Computed values

Compound, Space group, Case, Method, Result, experimental value
AlIn₂Sb₃, "P3m1, no. 156", "(112̄0) surface plane, d_slab = 9.1 Å", PBE0@PBE, computed Eg^dir 2.231 eV, -
Ge₂N₂O, "Cmc2₁, no. 36", -, GGA-PBEsol, crystallographic density Dx 4.535 g/cc; average nearest-neighbor distance 1.792 Å; lattice constant a 9.344 Å; lattice parameter b 5.785 Å; unit-cell edge length c 5.128 Å; Ge–neighbour distance averaged over the 4 closest atoms 1.818 Å, "a = 9.312, b = 5.755, c = 5.105 Å (time-of-flight neutron diffraction, on the paper's own axes)"